Rb3TlCl6 (P21/c): theory against experiment

Volume. Calculations give 30.63 Å³/atom with r2SCAN+rVV10. Measurements give 31.35 Å³/atom (diffraction).